Simulation summary

r2SCAN meta-GGA gives MgFeC2 (space group Amm2) a calculated E_gap of 0.1 eV. r2SCAN meta-GGA predicts that YPt2Au3 (space group Imm2) has a calculated E_gap of 0.0 eV. r2SCANh gives CaBiTaO5 (space group P2_1/c) a calculated E_gap of 3.8 eV. GW (G0W0@r2SCAN) gives chalcopyrite MgSnP2 (start: r²SCAN) a calculated E_gap of 2.3 eV. HSE06 hybrid DFT gives InGeTe3 (space group R-3) a calculated E_gap of 1.2 eV. HSE06 hybrid DFT predicts that CdGeO3 (space group C2/c) has a calculated E_gap of 3.3 eV. GW (G0W0@r2SCAN) gives Cd2SnSiAs4 (space group I-4) (start: r²SCAN) a calculated E_gap of 0.8 eV. HSE06 hybrid DFT gives LiLaSe2 (space group R-3m) a calculated E_gap of 2.4 eV. When ZnF2 (P42/mnm) is measured, the band gap is 7.0 eV. HSE06 hybrid DFT gives tetragonal ZnF2 a calculated E_gap of 6.2 eV. HSE06 hybrid DFT gives Cu2WSe4 (space group I-42m) a calculated E_gap of 2.0 eV. In experiments on SrBiO2Cl (Cmcm), the band gap is 3.5 eV (powder). HSE06 hybrid DFT predicts that SrBiO2Cl (space group Cmcm) has a calculated E_gap of 4.5 eV. r2SCAN+rVV10 predicts that BaLaBi (space group I4/mmm) has a calculated E_gap of 0.0 eV. DD-RSH-CAM with spin-orbit coupling gives zircon-type BiVO4 a calculated E_gap of 4.4 eV. HSE06 hybrid DFT predicts that La3IrO7 (space group Cmcm) has a calculated E_gap of 1.4 eV. HSE06 hybrid DFT gives Na4PbO4 (space group Cmcm) a calculated E_gap of 2.9 eV. HSE06 hybrid DFT predicts that PdSnS (space group P2_13) has a calculated E_gap of 0.3 eV.